HSE06 gives IrTlS$_2$ in R$\bar{3}$m a computed E$_g$ of 0.52 eV. r2SCAN gives AgKF$_2$ in I4$_1$/amd a computed E$_g$ of 1.98 eV. HSE06 predicts that inverse perovskite Sr$_3$SbN has a computed E$_g$ of 0.97 eV. Measurements on it find a band gap of 1.15 eV (powder, diffuse reflectance). HSEsol predicts that Al$_2$AgNaS$_4$ in Pc has a computed E$_g$ of 3.59 eV.